Calculated properties

Compound  Symmetry  Case  Theory  Remark  Result  lab value
SnGe3S2Se2  Pm  +1.2% uniaxial strain along [010]  rev-vdW-DF2  -  theoretical band gap 0.79 eV  -
rutile germania  -  biaxially strained by -3% in the (001) plane  PBE  -  static dielectric constant 13.5  unstrained GeO2 (P42/mnm): static permittivity 14.5 (single crystal, in the basal plane, infrared reflectance)
Li2Mg2CO  R3m  -  PBEsol  -  formation energy -0.63 eV per atom  -
orthorhombic germanium selenide  -  uniaxial strain ε = -3% along [001]  MS2  -  hole mass (harmonic mean over directions) 0.281 m_e  -
Zr2PtCu  P4/mmm, #123  -  LDA  -  density of states within about 0.2 eV of the Fermi level 0.978 states/eV per atom  -
alpha-LiAlO2  R-3m  -1.5% uniaxial strain along [0001], other dimensions held  PBE  -  static dielectric constant 11.7  -
GaN (gallium nitride)  Fm-3m, #225  at the lattice parameters of ScN  PBE  -  bulk modulus 85 GPa  GaN (NaCl type, Fm-3m): bulk modulus 208 GPa (high-pressure phase, equation-of-state fit, high-pressure X-ray diffraction)
MgCd2CoO4  R3m, #160  -  PBEsol  not the ground state  density 5.622 g/cm³; mean distance to the nearest neighbour 2.004 Å; lattice constant a 3.347 Å; lattice constant c 33.98 Å; mean distance from the Co site to its 4 nearest neighbours 1.974 Å  -
TiWO5  Cc, #9  -  PBE  -  formation energy -2.47 eV per atom  -
tetragonal rutile vanadium dioxide  -  under +1.5% shear between [001] and [110]  PBE  -  density of states within about 0.2 eV of the Fermi level 0.513 states/eV per atom; spin polarisation near the Fermi level 96.57 %; largest spin moment on one atom 1.051 μB; energy relative to the unstrained cell 0.885 meV/atom; shear stress 1.886 GPa  -
Pb2BiTaO6  Pmm2, #25  at 6 GPa  rev-vdW-DF2  -  hole mass (harmonic mean over directions) 0.605 m_e  -
ordered Cd0.2Zn0.8Se  I-4m2, #119  uniaxial strain ε = -1% along [001]  Stillinger-Weber (force field)  -  volume 23.6 Å³ per atom  -
FeCl2 (ferrous chloride)  R-3m, #166  biaxially strained by +0.75% in the (0001) plane  LDA (VWN)  -  density of states within about 0.2 eV of the Fermi level 0.871 states/eV per atom; mean Fermi velocity 1.308 10⁵ m/s; spin polarisation near the Fermi level -100 %; largest spin moment on one atom 3.496 μB  unstrained FeCl2 (hexagonal, R-3m): ordered moment 4.4 μB (for Fe, neutron diffraction)
BaFe2As2  I4/mmm  at 20 GPa  LDA+SOC  -  density of states within about 0.2 eV of the Fermi level 0.491 states/eV per atom  -
KSnPBr2  P-6m2, #187  -  r2SCAN  without LO-TO splitting  highest zone-center phonon 352 cm⁻¹  -
CaPbHf2O6  P4/mmm, #123  -  PBEsol  doubtful  hole mass (harmonic mean over directions) 0.519 m_e  -
LiInO2  I41/amd  -1.5% biaxial strain in the (001) plane  PBEsol  without LO-TO splitting  highest zone-center phonon 587 cm⁻¹  -
MgZr  R-3m  -  r2SCAN  without LO-TO splitting  highest zone-center phonon 234 cm⁻¹  -
Cd2Hg2SeTe3  Cm  +1.12% shear strain between [100] and [010]  Stillinger-Weber (force field)  -  energy relative to the unstrained cell 0.227 meV/atom; shear stress 0.201 GPa  -
L12 TiPd3  -  -  PBE  doubtful  density of states within about 0.2 eV of the Fermi level 0.369 states/eV per atom; mean Fermi velocity 2.374 10⁵ m/s  -
PtNiGeSi  Pmn21, #31  -  PBE  -  volume 14.7 Å³ per atom  -
layered lithium niobite  -  biaxially strained by +2% in the (0001) plane  PBEsol  -  lattice constant a 2.949 Å; lattice constant c 10.32 Å; density 5.633 g/cm³; mean distance to the nearest neighbour 2.133 Å; shortest distance from Li to its first shell of neighbours 2.131 Å; longest distance from Li to its first shell of neighbours 2.131 Å  unstrained LiNbO2 (hexagonal, P63/mmc): a = 2.906, c = 10.447 Å (X-ray powder diffraction)
Sc3C2I  P-3m1, #164  -  PBEsol  -  shear modulus (Hill average) 70.37 GPa; Young's modulus (Hill average) 171.8 GPa; elastic constant C11 235.9 GPa; elastic constant C12 64.25 GPa; elastic constant C13 41.39 GPa; elastic constant C33 172.2 GPa  -
WMo3S8  Imm2  -1% uniaxial strain along [001]  TPSS  -  theoretical band gap 0.93 eV  -